the orthorhombic TaW(010) surface in Cmmm (13.9 Å film) was studied in GGA-PBE, where its work function Φ equals 4.76 eV.
Va(Bi)× in hexagonal Ni₃InBi in P-6m2 (30-atom cell, from the pure elements) was studied in MACE-MPA-0 (machine-learned potential), where its formation energy E_f equals 0.37 eV.
Within LAK, Va(Sn)× in trigonal Pb₂SnSe₃ in P-3m1 (24-atom cell, from the pure elements) (remark: doubtful: it includes the strain energy of another functional's geometry) is found to have a formation energy E_f of 1.08 eV.
the trigonal Cu₂HfP₂(0001) surface in P-3m1 (6.1 Å film) was studied in PET-OMAD-S (machine-learned potential), where its surface energy per unit area equals 0.82 J m⁻².
Within r²SCAN, Hf6CN5 in C2/m is found to have a ΔEf of -1.89 eV per atom.
Within GGA-PBEsol, tetragonal LiLaIn₃Ga₃ in P-4m2 is found to have a ρ of 6.763 g/cm3, a mean NN distance of 3.047 angstrom, a mean nearest-neighbour (NN) distance of indium for a coordination number of 12 of 3.101 angstrom and a mean nearest-neighbour (NN) distance of gallium for a coordination number of 12 of 3.141 angstrom.
Within optB86b-vdW, the (11-20) surface of layered LiCoO2 in R-3m (8.4 Å film) is found to have a work function Φ of 4.56 eV. In experiments on LiCoO2 (R-3m), the work function is 4.36 eV (p-type).
Within MACE-MPA-0 (machine-learned potential), the rhombohedral BAlAsSb(11-20) surface in R3m (5.8 Å film) is found to have a surface energy per unit area of 0.46 J m⁻².
the NiAs-type MgTe(10-10) surface in P6₃/mmc (7.2 Å film) was studied in PBE+D4, where its surface energy per unit area equals 0.61 J m⁻².
Pb7S6Se in R-3m was studied in PET-OMat-S (machine-learned potential), where its C44 equals 40.39 GPa and its Poisson's ratio from the Hill-averaged bulk and shear moduli equals 0.273.
orthorhombic LaScO₃ was studied in GGA-PBE, where its calculated bandgap equals 3.92 eV. When it is measured, the band gap is 6.0 eV (onset of optical conductivity).
Within PBE+D3(BJ), Va(In)× in trigonal InGa₃Se₄ in P3m1 (32-atom cell) (remark: doubtful: the moment doesn't fit the electron count, so bands are partly filled on this k-mesh) is found to have a total spin moment per cell of 0.784 Bohr magnetons and a largest on-site spin moment of 0.118 Bohr magnetons.
the hexagonal ZrN(10-10) surface in P6₃/mmc (5.5 Å film) was studied in GGA-PBE, where its calculated bandgap equals 0.00 eV. Measurements on bulk ZrN (phase not stated) find a band gap of 0 eV (metallic, no gap).
Within WC, a (111) film of Cr (about 11 Å thick, with Mn for the outermost Cr) is found to have a density of states within about 0.2 eV of the Fermi energy of 0.824 states/eV per atom.
Li(Al)× in tetragonal γ-LiAlO₂ (32-atom cell) was studied in GGA-PBEsol, where its total spin moment per cell equals 2 Bohr magnetons and its largest on-site spin moment equals 0.318 Bohr magnetons.
As(S)× (next to 1 P) in tetragonal Na₆AsPS₈ in P-4 (32-atom cell, from the pure elements) was studied in PBEsol+D3(BJ) (remark: doubtful: it includes the strain energy of another functional's geometry), where its formation energy E_f equals 2.69 eV.
Within r2SCAN+D4, a two-dimensional crystal of rhombohedral In₂SeS in R3m (1 layer) is found to have a cleavage energy Ecl of 0.21 J m⁻².
the orthorhombic TaTiSi₄(110) surface in F222 (8.3 Å film) was studied in GGA-PBE (remark: doubtful: it includes the strain energy of another functional's geometry), where its surface energy per unit area equals 2.47 J m⁻².
Within GGA-PBEsol, Cd(Al) in trigonal Ga₂AlAsSb₂ in P3m1 (1 in 4) is found to have a ΔE_sub of 0.80 eV.
Within DFT-LDA, a sheet of Sb2SeTe2 is found to have a calculated maximum gap around the Fermi energy of 0.563 eV and a calculated occupied-unoccupied gap of 0.563 eV.
Li2AlInSe4 in I-4 was studied in PET-OMAD-S (machine-learned potential), where its transverse acoustic velocity vT in polycrystalline form equals 1.922 km s⁻¹ and its Debye characteristic temperature from elastic data equals 221.1 K.
the orthorhombic MgSn(100) surface in Pmmn (5.3 Å film) was studied in DFT-LDA, where its density of states within about 0.2 eV of the Fermi energy equals 0.449 states/eV per atom.
A neutral Se vacancy in zinc-blende HgSe in F-43m (32-atom cell, Hg-rich) was studied in optB88-vdW, where its formation energy E_f equals 1.02 eV.
the tetragonal ThSb₂(100) surface in P4/nmm (6.5 Å film) was studied in GGA-PBEsol, where its work function Φ equals 4.03 eV.